Computed values

SnPbZrTiO6 (space group Imm2, No. 44), -2.4% biaxial strain in the (001) plane by SCAN -> calculated band gap 1.9 eV
NaLiCu2Se2 (space group Immm, No. 71), -1% biaxial strain in the (001) plane by PBE -> calculated band gap 0.8 eV
Ba2TiMoO6 (space group Fm-3m, No. 225) by PBEsol -> calculated band gap 0.0 eV
Pd2Pt2GeSi3 (space group Pm, No. 6), on the lattice of Ni2Pt2GeSi3 by r2SCAN -> calculated band gap 0.0 eV
6H-silicon carbide, -0.5% uniaxial strain along [11-20] by WC -> calculated band gap 1.9 eV [experiment: unstrained SiC (6H, P63mc): band gap = 3.03 eV (0 K, indirect)]
δ-molybdenum mononitride (space group P6_3mc, No. 186), +2% biaxial strain in the (0001) plane, other dimensions held by BLYP -> calculated band gap 0.0 eV [experiment: unstrained MoN (P63mc): band gap = 0 eV (a metal, no gap)]
KFe2Sb2 (space group I4/mmm), on the lattice of KFe2As2 by PBE -> calculated band gap 0.0 eV
RbLiTa2O6 (space group R32, No. 155), at 5 GPa by PBE0@PBE -> calculated band gap 4.9 eV
WMoS3Te (space group P3m1, No. 156), +2.25% shear strain between [1-100] and [0001] by PBE0@PBE -> calculated band gap 1.6 eV
BaCuPbO4 (space group I4mm), +2.25% biaxial strain in the (100) plane, other dimensions held by PBEsol -> calculated band gap 0.0 eV
CoNi2GeAl2 (space group P4mm, No. 99) by PBE -> calculated band gap 0.0 eV
Ga2AlN3 (space group P3m1), +1.5% biaxial strain in the (0001) plane, other dimensions held by HSE06@PBE -> calculated band gap 3.5 eV [experiment: Ga2AlN3 (alloy, P63mc): band gap = 4.09 eV (film, photoluminescence peak)]
RuNiSi2 (space group Pmn2_1, No. 31) by WC -> calculated band gap 0.0 eV
In2Al2P3As (space group Pmm2, No. 25) by HSE06@PBE -> calculated band gap 1.9 eV
AgIn (space group P-6m2, No. 187), +1.5% biaxial strain in the (0001) plane by PBEsol -> calculated band gap 0.0 eV
WTaCN (space group Pm, No. 6) by r2SCAN -> calculated band gap 0.0 eV